{"compound": "monoclinic Ga₂SeTe₂", "space_group": "Cc", "system": "(0 1 0) facet, 10.5 Å slab", "experimental value": "bulk Ga2SeTe2 (defect zincblende, vacancies without long-range order, F-43m): band gap 1.27 eV (optical transmission and reflectance)", "method": "DFT-HSE06", "computed minimum direct band gap [eV]": 1.456}
{"compound": "rhombohedral InAl₄P₄Sb", "space_group": "R3m", "system": "neutral vacant phosphorus site (site 1 of 4), pure-element reservoirs, 40-atom supercell", "method": "r2SCAN+D3(BJ)-ATM", "E_form [eV]": 2.76}
{"compound": "monoclinic Ag₈Ga₂Sb", "space_group": "C2/m", "method": "MACE-MPA-0 (machine-learned potential)", "bulk modulus B [GPa]": 69}
{"compound": "K2NiF4-type K₂CoF₄", "space_group": "I4/mmm", "system": "(0 0 1) facet, 6.5 Å slab", "method": "DFT-r2SCAN", "surface energy σ [J m-2]": 0.23}